Simulation summary

ZrSr4Te2O12 (P-1) / r²SCAN / volume: 13.8 Å³ per atom
Mg3BN3 (P63/mmc) / r2SCAN+rVV10 / ΔHf: -1.07 eV/atom
InPtSc (P-62m) / r²SCAN / ΔHf: -1.03 eV/atom
SiC: 4H-SiC with 3 C added, in charge state +1, structure 01253f / our DFT code (PBEsol) / net change in energy since the start: -5.23 eV
K2Si4O9 (P-3) / r2SCAN+rVV10 / volume: 15.8 Å³ per atom [experimental value: K2Si4O9 (P63/m): volume = 12.00 Å³/atom (diffraction)]
CaSrO2 (R-3m) / r²SCAN / energy gain upon hole self-trapping: 0.31 eV / separation between the STH level and the top of the valence band: 1.10 eV
zinc-doped GaAs with a dopant concentration of 10^19.3 cm⁻³, annealed at 550 °C after growth at 950 °C, an anion share of 0.45 and a hydrogen partial pressure of 10^−1 bar / our DFT code (r2SCAN) / log10 of the free hole concentration p in cm⁻³: 19.30 / thermal ionisation energy of the acceptor: 0.0222 eV / log₁₀ of the concentration of compensating charges in cm⁻³: 13.31 / thermodynamic supersaturation: -0.783 eV
Ni2HfTbSb2 (P-4m2) / r²SCAN / ΔHf: -0.80 eV/atom
LaSrH5 (P4/mmm) / r²SCAN / volume: 13.4 Å³ per atom
NbC on GaN with an interlayer of ten aluminum nitride planes followed by two gallium nitride planes (strain +0.5%, indium in plane no. 5 of the channel) / our DFT code (PBE) (remark: planes in order from the GaN) / sheet electron density: 15.7 10¹²/cm² / φb,mean: 2.01 eV / smallest out-of-plane buckling of a nitride atomic layer: 0.57 Å / depth of the confined electron gas: 9.97 Å / subband spacing: 0.870 eV
La2ScMgSb2 (P-4m2) / r2SCAN+rVV10 / ρ: 5.81 g/cc / decomposition energy ΔEd (compound minus competing phases): 110 meV per atom / cohesive energy per atom: 4.27 eV/atom / N(EF): 0.86 per eV per atom
GaOCl (Pca21) / r2SCAN+rVV10, averaged at 300 K / average hole effective mass: 2.99 m₀
YbScAu2 (Fm-3m), (100) surface / r2SCAN+rVV10 / work function: 4.32 eV
AlYO3 perovskite / LDA / net spin moment: 0.00 Bohr magnetons per atom
Pd2Cu5 (P6/mmm), (10-11) surface / GGA-PBE / specific surface energy: 1.30 J m⁻²
PaLuAsTe2 (Cmcm) / r²SCAN / ρ: 8.40 g/cc / decomposition energy ΔEd (compound minus competing phases): 109 meV per atom / cohesive energy per atom: 4.87 eV/atom / N(EF): 0.10 per eV per atom
CaLiNaI4 (P2/m) / r2SCAN+U ΔSCF estimate (by force constants at a structure that a learned potential relaxed and DFT didn't) / estimated Stokes shift of the Eu²⁺ emission: 0.17 eV / estimated Eu²⁺ emission bandwidth at 300 K: 158 meV
NaC2O2 (P21/c) / HSE / calculated minimum direct band gap: 4.06 eV
Σ5(310) grain boundary in copper with segregated niobium / VASP (PBEsol) / solute segregation energy: -1.38 eV per solute / embrittlement potency: -1.10 eV per solute / segregation energy of the most weakly bound solute: -1.38 eV / excess volume per GB area ΔV/A: 0.994 Å
NdSeF (P4/nmm) / HSE (remark: 4f levels left out) / calculated energy band gap: 1.74 eV
Be2Pt2Ni3 (I4/mmm) / GGA-PBE / ΔHf: -0.28 eV/atom
SrRh2P2 (I4/mmm), (001) surface / r²SCAN / specific surface energy: 0.77 J m⁻²
scheelite HfGeO4 / r²SCAN / volume: 10.3 Å³ per atom [experimental value: volume = 10.34 Å³/atom (diffraction)]
CaBa2H6 (P-62m), temperature: 800 / PET-MAD, by classical dynamics at 300 K / linear thermal expansion coefficient at 300 K from molecular dynamics with a universal interatomic potential: 33.2 10⁻⁶/K
1.5-µm-thick AlAs layer doped at 5 × 10¹⁵ cm⁻³ / VASP (PBE) / breakdown voltage: 58.4 V / electron ionization threshold energy: 2.98 eV / drift velocity of electrons at breakdown: 0.714 10⁷ cm/s
1.5-µm-thick Al3InAs4 layer doped at 1 × 10¹⁵ cm⁻³ / VASP (PBE) / breakdown voltage: 59.5 V / log₁₀ J_tun at breakdown: -12.7 A/cm² / drift velocity of electrons at breakdown: 0.585 10⁷ cm/s
TaCeC2 (Pnma) / r²SCAN / volume: 14.3 Å³ per atom
Al4YEu (F-43m), point defect H_i / r²SCAN / binding energy for single-H insertion: -0.15 eV / ΔV on adding one H atom: 2.9 Å3 / net spin moment change of the simulation cell after inserting one hydrogen atom: 0.34 Bohr magnetons
NiBaAs (Cmce) / r²SCAN / ΔHf: -0.91 eV/atom
Ga2NaF7 (Imma) / r²SCAN / ρ: 3.63 g/cc / decomposition energy ΔEd (compound minus competing phases): 20 meV per atom / cohesive energy per atom: 4.22 eV/atom
CuInSe2 (dopant: Li, doping density: 10^18/cm³, growth: 650 °C at anion share 1 and Cu share 0.75) / our DFT code (r2SCAN) / thermal ionisation energy of the acceptor: 0.0386 eV
BaSi(010) surface (Pnma) / GGA-PBE / work function: 2.43 eV